Calculated properties

Crystal  Symmetry  Case  Method  Remark  Result  lab value
GdOH  R-3m  biaxially strained by +1.5% in the (0001) plane  PBEsol  -  directionally averaged hole effective mass (harmonic mean) 0.775 m_e; largest local magnetic moment (spin contribution) 6.777 Bohr magnetons; strain energy 4.127 meV per atom; direction-averaged in-plane stress σip (positive for tension) 3.597 GPa  -
zirconium trisulfide  Cmcm  under 3 GPa  rev-vdW-DF2  doubtful  directionally averaged hole effective mass (harmonic mean) 1.533 m_e  ZrS3 (P21/m) at ambient pressure: hole mass 0.49 m_e (along a, nano-ARPES)